Simulation summary

A sheet of HfTaS2Te2 was studied in DFT (PBE), where its lattice parameter a equals 3.619 angstrom, its length of lattice vector b equals 6.326 angstrom, its average nearest-neighbor distance equals 2.611 angstrom, its thickness between the outermost atoms equals 3.834 angstrom and its mean separation ⟨d⟩ between tellurium and its 3 closest neighbors equals 2.843 angstrom. Within DFT-LDA, Sb_S in a sheet of GaS (gallium sulfide) (1 out of 18) (remark: doubtful) is found to have a total spin magnetic moment of the cell of 0.000 Bohr magnetons and a largest atomic spin magnetic moment of 0.000 Bohr magnetons. Within r²SCAN+D4, cubic ZnSb₂ (zinc antimonide) in Pa-3 is found to have an E_form of 0.14 eV per atom. Neutral Oᵢ in rosiaite-type SrSb₂O₆ (27-atom simulation cell) was studied in HSE06@PBE, where its calculated largest gap near EF equals 3.477 eV and its calculated energy gap between occupied and unoccupied states equals 3.477 eV. Measurements on undoped SrSb2O6 (P-31m) find a band gap of 5.0 eV (powder, optical). Within DFT (PBE), the (110) surface of SrHg in Pm-3m (8.5 Å film) is found to have an average nearest-neighbor distance of 3.414 angstrom, a z_max − z_min of the slab's atomic positions of 5.653 angstrom and a shortest interatomic distance of 3.364 angstrom. Within DFT-LDA, the (100) face of tetragonal SnO₂ (tin oxide) in P4₂/nmc (7.2-Å-thick slab) is found to have an ionisation energy of 7.05 eV. Experimentally, SnO2 (rutile, P42/mnm) has an ionisation energy of 8.5 eV. Within DFT-LDA, Ga substituting for C in CsCNS in Pnma (1 in 8) is found to have a total spin magnetic moment of the cell of 1 Bohr magnetons and a largest atomic spin magnetic moment of 0.538 Bohr magnetons. cubic Na-Th compound NaTh₃ in Pm-3m was studied in DFT (PBEsol), where its density of electronic states g(E) within roughly 0.2 eV on either side of the Fermi level equals 1.506 states/eV per atom, its Hill shear modulus equals 23.01 GPa, its VRH Young's modulus equals 59.64 GPa, its elastic stiffness coefficient c11 equals 63.37 GPa, its elastic stiffness coefficient c12 equals 41.31 GPa and its elastic stiffness coefficient c44 equals 37.47 GPa. In_Mg (site 1 of 2) in tetragonal ordered Mg₀.₆Zn₀.₄O in I4/mmm (1 out of 15) was studied in DFT-LDA (remark: doubtful: it includes the strain energy of another functional's geometry), where its substitution energy equals 5.12 eV. Within DFT (PBEsol), neutral Va_Si (site 5 of 6) in monoclinic Ge₃Si₆C in Cm (30-atom simulation cell) is found to have a calculated energy gap between occupied and unoccupied states of 0.000 eV. The (100) face of D022 TiAl₃ in I4/mmm (9.6-Å-thick slab) was studied in MEAM (force field), where its surface energy γ equals 1.50 J m⁻². Within PBE0@PBE, orthorhombic Sn₂SiGeO₈ in Imm2 is found to have a calculated E_gap of 4.25 eV. Within DFT-LDA, neutral Va_As (site 2 of 5) in rhombohedral In₇P₂As₅ in R3m (42-atom simulation cell, with respect to the elemental phases) (remark: doubtful: it includes the strain energy of another functional's geometry) is found to have an E_f of 2.76 eV. A nanosheet of matlockite-type PbFI (layer count 1) was studied in rev-vdW-DF2, where its average nearest-neighbor distance equals 2.831 angstrom, its thickness between the outermost atoms equals 6.212 angstrom and its lattice parameter a equals 4.178 angstrom. Within DFT-LDA, neutral Ta_Li in ferroelectric LiTaO₃ in R3c (40-atom simulation cell) (remark: doubtful: the moment doesn't fit the electron count, so bands are partly filled on this k-mesh) is found to have a total spin magnetic moment of the cell of 1.836 Bohr magnetons and a largest atomic spin magnetic moment of 0.619 Bohr magnetons. Within DFT (PBE), the (010) face of gamma-CsPbI₃ in Pnma (9.8-Å-thick slab) is found to have a surface energy γ of 0.12 J m⁻². Within DFT (PBEsol), Pb_Sb in tetragonal La₂Sb (lanthanum antimonide) in I4/mmm (1 out of 10) is found to have a density of electronic states g(E) within roughly 0.4 eV on either side of the Fermi level of 1.178 states/eV per atom. Within DFT (PBE), neutral Y_Sc (site 1 of 2) in orthorhombic YSc₄N₅ (yttrium scandium nitride) in Immm (30-atom simulation cell, with respect to the elemental phases) is found to have an E_f of 0.64 eV. The (010) face of orthorhombic FeTeS in Pmn2₁ (19.4-Å-thick slab) was studied in DFT (PBE) (remark: doubtful), where its surface energy γ equals 1.10 J m⁻². The (010) face of orthorhombic MoGeSi in Fdd2 (4.4-Å-thick slab) was studied in DFT (PBEsol), where its surface energy γ equals 1.91 J m⁻². Within DFT-LDA, a (10-10)-oriented slab of Pd (~9 Å thick, outermost Pd replaced by Rh) is found to have an E_vac − EF of 5.68 eV. Within MEAM (force field), the (11-20) surface of NiPd in R-3m (4.0 Å film) is found to have a surface energy γ of 1.61 J m⁻². Within DFT (PBE), the (100) face of ferroelectric orthorhombic ZrO₂ (8.0-Å-thick slab) is found to have an electron affinity of 3.40 eV. Experiment gives ZrO2 (phase not stated) an electron affinity of 2.5 eV. The (110) surface of Fe2Ni in Cmme (5.8 Å film) was studied in DFT (PBEsol) (remark: doubtful: the cell's symmetry or starting geometry may have kept it from a lower structure), where its z_max − z_min of the slab's atomic positions equals 4.565 angstrom. Neutral Va_Se (site 3 of 3) in trigonal Zr₄S₂Se₃Te₃ in P3m1 (48-atom simulation cell, with respect to the elemental phases) was studied in MACE-MPA-0 (machine-learned potential) (remark: doubtful: it includes the strain energy of another functional's geometry), where its E_f equals 2.65 eV. Within DFT (PBEsol), the (010) face of orthorhombic W-Mo compound WMo₂ in Fmmm (6.7-Å-thick slab) is found to have an E_vac − EF of 4.86 eV. tetragonal Co-Ni-Fe compound CoNi₂Fe in P4/mmm was studied in DFT-LDA (remark: doubtful: it includes the strain energy of another functional's geometry), where its excess enthalpy over a mechanical mixture of Pm-3m Ni₃Fe and Pm-3m Co₃Fe equals -12.06 meV/atom. Within DFT (PBEsol), hexagonal Au-Ag-Sn compound Au₂AgSn in P-6m2 (remark: without LO-TO splitting) is found to have a highest optical phonon frequency at Γ of 166 cm-1. Within WC, neutral Va_Te (next to 3 Y) in trigonal Ge₂Y₂Te₅ in P-3m1 (36-atom simulation cell, with respect to the elemental phases) (remark: doubtful: it includes the strain energy of another functional's geometry) is found to have an E_f of 3.26 eV. Within DFT (PBE), Si_N in orthorhombic Al₂GaBNP₃ in Amm2 (1 out of 4) (remark: doubtful: it includes the strain energy of another functional's geometry) is found to have a substitution energy of 2.96 eV. Al_Ge in orthorhombic WMoGe₂Si₂ in Cmmm (1 out of 12) was studied in r2SCAN meta-GGA, where its substitution energy equals -0.73 eV. The (111) face of cubic Pd-Mg compound PdMg₃ in Pm-3m (12.0-Å-thick slab) was studied in DFT (PBEsol), where its calculated E_gap equals 0.00 eV.